Computed values

crystal, symmetry, system, functional, remark, result, lab value
Sn2PO4Cl, "Ama2, orthorhombic", -, DFT-PBE, -, computed smallest direct gap 2.628 eV, -
VMoSeTe3, -, "sheet, +1.2% biaxial strain in its plane", DFT-PBEsol, -, computed band gap 0.0 eV, -
Ga2AlP2Sb, "P3m1, trigonal", -, DFT-PBEsol, -, shear modulus (Hill average) 38.62 GPa; Young's modulus (Hill average) 97.93 GPa; elastic constant C11 126.2 GPa; elastic constant C12 46.41 GPa; elastic constant C13 36.25 GPa; elastic constant C33 142.5 GPa, -
LaPd2, "P6/mmm, hexagonal", "+2% biaxial strain in the (0001) plane, other dimensions held", DFT (r2SCAN), -, density of states within about 0.2 eV of the Fermi level 0.515 states/eV per atom; mean Fermi velocity 4.792 10⁵ m/s, -
Hg2PH, R3m, -, PET-MAD-S 1.6 (machine-learned potential), -, lowest optical phonon at the zone centre (negative if imaginary) -336.1 cm⁻¹, -
wurtzite SiGe, P63mc, -, PW91, -, lowest optical phonon at the zone centre (negative if imaginary) 71.36 cm⁻¹, -
HfNbO4, "P-4m2, tetragonal", -, rev-vdW-DF2, "doubtful: the average over energy may be far from the value at the Fermi level itself, and can even change the other way", density of states within about 0.2 eV of the Fermi level 0.653 states/eV per atom, -
TiSn2SiO8, "P3m1, trigonal", -, AM05, -, hole mass (harmonic mean over directions) 3.059 m_e, -
CsAlSeTe, "Fmmm, orthorhombic", +3% uniaxial strain along [010], optB88-vdW, -, volume 35 Å³/atom, -
RhCoAl2, "P4/mmm, tetragonal", -, r²SCAN+rVV10, -, density of states within about 0.2 eV of the Fermi level 0.251 states/eV per atom; mean Fermi velocity 4.991 10⁵ m/s; spin polarisation near the Fermi level 48.43 %; largest spin moment on one atom 0.588 μB, -
TiO2, "P3221, trigonal", +0.8% biaxial strain in the (0001) plane, DFT-PBE, -, volume 20 Å³/atom, unstrained TiO2 (P42/mnm): volume 10.38 Å³/atom (diffraction)
MnPd, "R-3m, rhombohedral", -, RPBE, not the ground state, density of states at the Fermi level 0.768 states/eV per atom; spin polarisation near the Fermi level -59.39 %; largest spin moment on one atom 3.853 μB; energy relative to the CsCl type structure 161.0 meV/atom, "MnPd (CuAuI type, P4/mmm): ordered moment 4.4 μB (for Mn, 298 K, neutron diffraction)"
LaGa2, "P6/mmm, hexagonal", -, MACE-MPA-0 (machine-learned potential), -, volume 24 Å³/atom, volume 23.79 Å³/atom (diffraction)
InBAsSb, "Pmm2, orthorhombic", -, PBE+D4, -, density of states within about 0.2 eV of the Fermi level 0.468 states/eV per atom; mean Fermi velocity 6.716 10⁵ m/s, -
LaYSc2O6, "P-3m1, trigonal", -1% biaxial strain in the (0001) plane, DFT-PBE, -, "energy relative to the unstrained cell 2.290 meV/atom; mean in-plane stress, positive in tension -2.438 GPa", -
Ni2Cu3Al, Pm, -1.2% biaxial strain in the (001) plane, EAM (force field), -, volume 12 Å³/atom, -